Simulation summary

r²SCAN+rVV10 predicts that CaIn3Se4 [Pm-3m] has a mean atomic volume of 25.1 Å³ per atom.

r²SCAN gives TiTa4Fe6Sb5 [P1] a mean atomic volume of 16.5 Å³ per atom.

HSE predicts that InZrS3 [P-31m] has a calculated band gap of 0.18 eV.

r²SCAN predicts that Li2LuYFe2H12 [P-4m2] has a mean atomic volume of 8.4 Å³ per atom.

r²SCAN gives Ca11Bi2O11 [Pmna] a lowest plasma energy Ep over electric-field directions of 0.00 eV, a ratio of the second-largest to the largest principal plasma energy of 0.61, an α_sol (flat surface) of 61 %, a visible light transmittance of a film 10 nm thick of 73 %, a plasmonic quality factor −ε1/ε2 at 633 nm of 0.00 and a 633 nm reflectivity of 46 %.

vdW-DF3-opt2 predicts that Bi3Se4 [R-3m] has a mean atomic volume of 28.9 Å³ per atom. Experiment gives it a volume of 29.67 Å³/atom (diffraction).

r²SCAN+rVV10 gives GaAlSb2 [I-42d] a mean atomic volume of 28.8 Å³ per atom.

strained cells' stresses (r²SCAN+rVV10) gives Ag3Sn5P6 [I-43m] (temperature: 600, bands: hse06, carriers: holes, doping: 19) an input longitudinal modulus for the AMSET calculation of 104 GPa.

HSE predicts that ZnPdIn2Te4 [I-42m] (remark: without spin-orbit coupling) has a calculated band gap of 0.08 eV.

r²SCAN predicts that V2Mo3H (112) [I-4m2] has a γ_surf of 2.99 J/m2.

r²SCAN gives HfTeO5 [C2/c] a shear modulus of elasticity of 114 GPa and a modulus of elasticity of 290 GPa.

HSE predicts that Cs5GeSb2As [Pnma] has a calculated direct band gap of 1.21 eV, a theoretical density of 4.37 g/cm3 and a ΔE vs. competing phases of 1 meV/atom.

strained cells' levels (r²SCAN, without spin-orbit coupling) gives Sn3S4 [C2/m] a valence-band deformation potential of 2.4 eV.

r²SCAN predicts that Li2CuH4 [I4/mmm] has a mean atomic volume of 8.1 Å³ per atom.

r²SCAN gives YAg3S2Cl2 [R-3m] a theoretical density of 5.34 g/cm3, a ΔE vs. competing phases of 105 meV/atom and an atomisation energy per atom of 3.75 eV/atom.

derived from displacements and Berry phases for the dielectric response (r²SCAN) gives Gd5Sc3O12 [I212121] an average frequency of the IR-active modes of 263 1/cm.